Crystal  Space group  System  Method  Remark  Result  measured
monoclinic CoPt2NiSi4  Pm  -  r2SCAN meta-GGA  -  formation energy per atom -0.6 eV per atom  -
monoclinic PtIr2NiSi4  Pm  -  PET-OMat-S (machine-learned potential)  -  bulk modulus B 189 GPa  -
W2MoS5Se  Cm  +1% uniaxial strain along [010]  GFN1-xTB (tight binding)  -  harmonic mean of the directional hole effective masses 1.031 mₑ  -
molybdenum (Mo)  -  -  DFT (PBE)  -  electronic density of states near the Fermi level (within about 0.2 eV) 0.626 states/eV per atom; mean Fermi speed 7.853 10⁵ m/s  -
Nb2TiRuO8  P2/m  -  SevenNet-l3i5 (machine-learned potential)  -  Hill shear modulus 64.24 GPa; Young's modulus E in the Hill approximation 175.3 GPa  -
monoclinic Hg3Bi2S2Cl8  C2/m  -  PBE+D3  doubtful: it includes the strain energy of another functional's geometry  formation energy per atom -0.8 eV per atom  -
α-LiH2N  -  at 6 GPa  GLLB-SC  -  effective mass of electrons 0.60 mₑ  -
tetragonal TiNbO4  P-4m2  -  SevenNet-0 (machine-learned potential)  -  mean atomic volume 10 Å^3/atom  -
rhombohedral ordered In0.25Al0.75P  R3m  +1.5% biaxial strain in the (10-10) plane, other dimensions held  PET-MAD-S 1.6+D3(BJ) (machine-learned potential)  -  strain-induced change in total energy 5.587 meV/atom; average in-plane stress (tensile positive) 2.678 GPa  -
BiSb5Se3Te6  -  2D slab  PBE0@PBE  -  conduction band minimum below the vacuum level 3.9 eV  -
orthorhombic cobalt monoselenide (CoSe)  Cmcm  -1% biaxial strain in the (001) plane  MACE-MPA-0 (machine-learned potential)  -  mean atomic volume 15 Å^3/atom  unstrained CoSe (P63/mmc): volume 15.12 Å³/atom (diffraction)
hexagonal TiWN2  P-6m2  -  DFT-LDA  doubtful: it includes the strain energy of another functional's geometry  formation energy per atom -1.5 eV per atom  -
rhombohedral TiVO4  R-3m  -  DFT (PBEsol)  -  mean atomic volume 9 Å^3/atom  -
hexagonal ZrSSe  P-6m2  on the lattice of MoSSe  DFT-LDA  -  computed energy band gap 0.0 eV  ZrSSe (P-3m1): band gap 1.46 eV (single crystal, n-type, approximate)
rhombohedral ordered AlP0.5As0.5  R3m  -  GFN1-xTB (tight binding)  -  mean atomic volume 21 Å^3/atom  -
In3Al2GaSe6  -  2D slab, +0.75% biaxial strain in its plane  GLLB-SC  -  computed smallest direct gap 3.091 eV  -